Computed values

r2SCAN run on Mo3Fe3Ga2C2 (P-4m2) finished: mean density of states in a window of roughly ±0.2 eV centred on EF = 0.687 states/eV per atom, spin polarization P close to the Fermi level = -26.47 %, highest spin moment of any atom = 2.385 μ_B
PBE run on ordered Mg0.25Zn0.75Se (R-3m) (remark: without LO-TO splitting) finished: ω_max(Γ) = 269 cm-1
PBEsol run on Al1 Ga1 Hg1 O4 (R3m) finished: unit-cell edge length a = 3.138 angstrom, length of lattice vector c = 28.07 angstrom, mass density = 7.519 g/cm^3, mean nearest-neighbor separation = 1.957 angstrom, smallest first-neighbour distance of aluminum = 1.976 angstrom, maximum distance from Al to its first-shell neighbors = 2.063 angstrom
PBEsol run on Co1 Fe1 (Pmm2), -2% (001) biaxial strain finished: V/N = 10.6 A^3/atom; vs measured: unstrained Co1 Fe1 (Pm-3m): volume 11.66 Å³/atom (diffraction)
PET-MAD-S 1.6 (machine-learned potential) run on Al3 As2 Sb1 (P3m1), shear strain of +4.5% between the [11-20] and [1-100] directions finished: E(ε) − E(0) = 5.589 meV atom⁻¹, shear stress component = 1.630 GPa
PBE+D3(BJ) run on Sb1 Sc1 Se3 (R3m) finished: B0 = 40 GPa
LDA run on HgZn3S2Se2 (Pmm2) finished: calculated lowest direct bandgap = 0.509 eV
HSE06@PBE run on Al1 As1 P1 Y1 (R3m) finished: calculated energy gap = 1.99 eV
PET-MAD-S 1.6 (machine-learned potential) run on ordered ZnPbAs1.5P0.5 (R3m) finished: lowest zone-center optical phonon frequency (negative if imaginary) = 29.42 cm-1
MACE-MPA-0 (machine-learned potential) run on Ca2 In1 O2 P1 (I4/mmm) finished: lowest zone-center optical phonon frequency (negative if imaginary) = -156.8 cm-1
PBEsol run on InAlSb2 (P-4m2) finished: mass density = 5.026 g/cm^3, mean nearest-neighbor separation = 2.716 angstrom
WC run on MgCu2-type LuAl2 finished: mean density of states in a window of roughly ±0.2 eV centred on EF = 0.615 states/eV per atom
optB88-vdW run on InGa3Se2S2 (P3m1) finished: C13 = 12.50 GPa, C33 = 41.06 GPa, C44 = 8.75 GPa
PBE+D3(BJ) run on MoW3S8 (R3m), -0.75% biaxial strain in the (0001) plane finished: strain perpendicular to the (0001) plane = 0.386 %
PET-OMat-S+D3(BJ) (machine-learned potential) run on Al3BN4 (Pm) finished: V/N = 9.2 A^3/atom
PET-OMat-S (machine-learned potential) run on Ni2GeSi (P21/m) finished: V/N = 12.9 A^3/atom